With r²SCAN+U+rVV10, we obtain for Br5FFe3 in No. 157 a maximum local magnetic moment of 3.47 Bohr magnetons, a J_s of 0.00 T and an E(lowest non-FM order) − E(FM) of -1 meV per magnetic atom.
Calculations on CdSnSr in No. 186 with r²SCAN yield a bulk modulus K of 41 GPa.
With r²SCAN+U, we obtain for barium monoferrite in No. 5 a calculated min. direct gap of 3.15 eV.
Calculations on K2LaNbO5 in P4/nmm with HSE yield a calculated min. direct gap of 5.00 eV.
Calculations on F6FeMn2 in No. 136 with PBE+U yield a magnetic moment per atom of 0.0 Bohr magnetons per atom.
Calculations on CaCu2GdGe2 in No. 164 with r²SCAN yield an E_f of -0.6 eV atom⁻¹.
With r²SCAN, we obtain for As3HoTh2 in No. 139 a crystal density of 8.99 g/cm^3, an energy above the lowest-energy combination of other phases of 8 meV per atom and a Fermi-level density of states of 0.43 per eV per atom.
With r²SCAN+rVV10, we obtain for CsFeSe2 in C2/c a magnetic moment per atom of 0.8 Bohr magnetons per atom.
Calculations on Al3AsRe6 in No. 129 with r²SCAN yield a V/N of 15 Å^3/atom.
With r²SCAN, we obtain for CuFe2Na2O6 in No. 149 a magnetic moment per atom of 0.0 Bohr magnetons per atom.
When BaZnSi (P63/mmc) is measured, the volume is 26.90 Å³/atom (diffraction). With r²SCAN, we obtain for BaZnSi in P-6m2 a V/N of 27 Å^3/atom.
With r²SCAN, we obtain for rock-salt gadolinium monophosphide a maximum local magnetic moment of 7.02 Bohr magnetons, a J_s of 0.00 T, an unsigned degree of spin polarisation at E_F of 0.0 % and an E(lowest non-FM order) − E(FM) of -1 meV per magnetic atom.